Computed values

Within RPBE, the (100) surface of rutile TiO2 (P42/mnm) (9.2 Å film) (remark: doubtful: it includes the strain energy of another functional's geometry) is found to have a surface formation energy of 0.32 J m-2. When TiO2 (rutile, P42/mnm) is measured, the mean surface energy is 2.2 J/m² (surface enthalpy).

Within revPBE+D3(BJ), ordered In₀.₅Al₀.₅Sb (I4̄2d) is found to have a calculated bandgap energy of 0.71 eV.

Within DFT-PBEsol, the (11-20) surface of Al3P2As (P3m1) (5.9 Å film) is found to have an IP of 5.50 eV.

Within DFT-PBEsol, Ga on the Mn site in manganese monoselenide (MnSe) (R3̄m) (1 in every 14 substituted) is found to have a net spin magnetization integrated over the cell of 4 μB and a largest single-site spin moment (m_max) of 4.081 μB.

Within DFT-PBE, the (001) facet of pyrite-type nickel disulphide (Pa3̄) (slab thickness = 11.0 Å) (remark: doubtful: it includes the strain energy of another functional's geometry) is found to have a surface formation energy of 0.09 J m-2.

Within RPBE, the (112̄0) facet of BiO₃Ru (R3c) (slab thickness = 8.7 Å) is found to have a work function of 4.52 eV.

Within DFT (LDA), a neutral P-on-Hf antisite in TiP-type hafnium monophosphide (Hf-rich environment, 32 atoms per supercell) (remark: doubtful: it includes the strain energy of another functional's geometry) is found to have a formation energy E_f of 6.62 eV.

AlO₆Sc₃ (R3) was studied in DFT-PBE (remark: doubtful), where its hole effective mass (harmonic mean over directions) equals 1.428 mₑ.

N substituting for C (next to 3 Nb and 1 Si) in NbSiC2 (P63mc) (1 in 16) was studied in DFT (LDA), where its lattice parameter along the a axis equals 3.157 Å, its unit cell dimension c equals 11.00 Å, its average bond length at the dopant site (4 nearest neighbors) equals 1.968 Å and its change in cell volume per atom equals -0.501 %.

Within DFT-PBE, a neutral Li interstitial in GaAlN2 (P3m1) (36-atom cell) is found to have a largest displacement of a host atom of 0.115 Å.

rhombohedral K₂O₃Sn₂ was studied in MACE-MPA-0 (machine-learned potential), where its V/N equals 23.0 Å³/atom. In experiments on K2O3Sn2 (R-3m), the volume is 21.28 Å³/atom (diffraction).

The (010) facet of rhodium monosilicide (RhSi) (P2₁/c) (slab thickness = 9.2 Å) was studied in RPBE, where its calculated bandgap energy equals 0.00 eV.

Within DFT (LDA), Ga₂GePt₆ (P6̄) (remark: doubtful: it includes the strain energy of another functional's geometry) is found to have an enthalpy of formation of -0.41 eV atom⁻¹.

K on the Ba site in Ba₂O₆SnTa (P4/mmm) (12.5% K-doped) was studied in DFT-PBEsol (remark: doubtful), where its DOS within ~0.4 eV of EF equals 0.124 states/eV per atom.

Within DFT-PBEsol, the (100) facet of SeTe₅ (C2) (slab thickness = 11.8 Å) is found to have an electron affinity χ of 4.49 eV.

Within DFT-PBEsol, the (100) facet of ordered Si₁.₅Ge₀.₅C (I4̄m2) (slab thickness = 8.2 Å) is found to have a calculated bandgap energy of 0.00 eV.

Within RPBE, the (100) facet of tetragonal zirconium(IV) oxide (slab thickness = 9.0 Å) is found to have an IP of 5.11 eV.

Within DFT-PBE, the (100) facet of yttrium orthotantalate (YTaO₄) (I4̄m2) (slab thickness = 8.0 Å) is found to have a surface formation energy of 0.61 J m-2.

Within DFT-PBEsol, the (11-20) surface of Hg (P6/mmm) (11.2 Å film) is found to have a DOS within ~0.2 eV of EF of 0.190 states/eV per atom.

Within DFT (LDA), SiGe (Cm) is found to have a lattice parameter along the a axis of 14.48 Å, a b lattice parameter of 3.883 Å and a unit cell dimension c of 9.285 Å.

Within DFT-HSE06, Be on the B site in zinc-blende boron monophosphide (1 in every 27 substituted) (remark: doubtful) is found to have a net spin magnetization integrated over the cell of 0.250 μB and a largest single-site spin moment (m_max) of 0.014 μB.

F on the O site (2-fold site) in Cs₂O₁₂SrV₄ (P4/mmm) (8.33% F-doped) was studied in LAK, where its net spin magnetization integrated over the cell equals 1 μB and its largest single-site spin moment (m_max) equals 0.440 μB.

Within PET-OMat-S (machine-learned potential), a neutral W-on-Zr antisite in BCWZr (R3m) (28-atom cell, chemical potentials of the pure elements) is found to have a formation energy E_f of 2.00 eV.

Si3Ge (P-4m2) was studied in GFN1-xTB (tight binding), where its highest Γ-point phonon frequency of the simulation cell equals 435.5 cm-1 and its alloy formation energy referenced to the Fd3̄m phases of silicon and germanium equals -72.22 meV atom⁻¹.